DFT results

| Compound | Space group | Method | Result | observed |
|---|---|---|---|---|
| Sn2TiSe3Te3 | Cm | LDA | density of states within about 0.2 eV of the Fermi level 0.369 states/eV per atom | - |
| CuAl | Pm-3m | PBEsol | volume 13 Å³/atom | CuAl (C2/m): volume = 14.03 Å³/atom (diffraction) |